Calculated properties

r2SCAN+rVV10 predicts that Ga4Se3S [P3m1] has a shear elastic modulus of 21 GPa and a Young's modulus (Y) of 51 GPa.
r2SCAN+rVV10 gives post-perovskite PtCaO3 a shear elastic modulus of 83 GPa and a Young's modulus (Y) of 215 GPa.
r2SCAN+rVV10 gives Sn2HgSbAs [Imma] a shear elastic modulus of 17 GPa and a Young's modulus (Y) of 47 GPa.
r2SCAN+rVV10 gives Co3CdS4 [P3m1] a shear elastic modulus of 26 GPa and a Young's modulus (Y) of 68 GPa.
r2SCAN meta-GGA predicts that Sc2InGa [Fm-3m] has a shear elastic modulus of 22 GPa and a Young's modulus (Y) of 60 GPa.
r2SCAN meta-GGA predicts that Hf2O6C [P321] has a shear elastic modulus of 52 GPa and a Young's modulus (Y) of 133 GPa.
r2SCAN meta-GGA predicts that Th8PaNi18Ir27 [P6/mmm] has a shear elastic modulus of 99 GPa and a Young's modulus (Y) of 261 GPa.
r2SCAN meta-GGA gives NbFe2LiO6 [Pbcn] a shear elastic modulus of 58 GPa and a Young's modulus (Y) of 154 GPa.
r2SCAN+rVV10 gives Y2CaS4 [I-4m2] a shear elastic modulus of 41 GPa and a Young's modulus (Y) of 102 GPa.
r2SCAN+U predicts that VMg4O5 [I4/mmm] has a shear elastic modulus of 129 GPa and a Young's modulus (Y) of 310 GPa.
r2SCAN+U gives Cu6BiCs4SbF22 [Pm] a shear elastic modulus of 17 GPa and a Young's modulus (Y) of 44 GPa.
r2SCAN meta-GGA gives WN [Pnma] a shear elastic modulus of 218.4 GPa and a Young's modulus (Y) of 548 GPa. Measurements on WN (phase not stated) find a Young's modulus of 390 GPa (single crystal).
r2SCAN meta-GGA predicts that MgB7 [Imma] has a shear elastic modulus of 195 GPa and a Young's modulus (Y) of 435 GPa.
r2SCAN meta-GGA predicts that CoFe3Sc2 [P4_332] has a shear elastic modulus of 73 GPa and a Young's modulus (Y) of 183 GPa.
r2SCAN+U predicts that Cu2PbCaF8 [P4/mcc] has a shear elastic modulus of 26 GPa and a Young's modulus (Y) of 71 GPa.
r2SCAN meta-GGA predicts that NbMg2N3 [P2_1/c] has a shear elastic modulus of 133 GPa and a Young's modulus (Y) of 315 GPa.
r2SCAN+U predicts that Fe3O2F5 [P2_1/c] has a shear elastic modulus of 38 GPa and a Young's modulus (Y) of 99 GPa.
r2SCAN+U gives CuO [I4_1/acd] a shear elastic modulus of 63 GPa and a Young's modulus (Y) of 168 GPa. Measurements on CuO (C2/c) find a shear modulus of 47 GPa (polycrystal, measured elastic data extrapolated to full density) and a Young's modulus of 125 GPa (polycrystal, measured elastic data extrapolated to full density).
r2SCAN meta-GGA predicts that Mn2La3N6 [I4/mmm] has a shear elastic modulus of 77 GPa and a Young's modulus (Y) of 200 GPa.
r2SCAN meta-GGA gives NiTa2H3 [Fd-3m] a shear elastic modulus of 63 GPa and a Young's modulus (Y) of 170 GPa.
r2SCAN meta-GGA predicts that ZnCo4Fe3 [P4/mbm] has a shear elastic modulus of 103 GPa and a Young's modulus (Y) of 262 GPa.
r2SCAN meta-GGA gives WRe3C4 [P-6m2] a shear elastic modulus of 273 GPa and a Young's modulus (Y) of 674 GPa.
r2SCAN meta-GGA predicts that Si4C2ON2 [Pnma] has a shear elastic modulus of 113 GPa and a Young's modulus (Y) of 261 GPa.
r2SCAN meta-GGA predicts that In4RhCo3 [Im-3m] has a shear elastic modulus of 60 GPa and a Young's modulus (Y) of 154 GPa.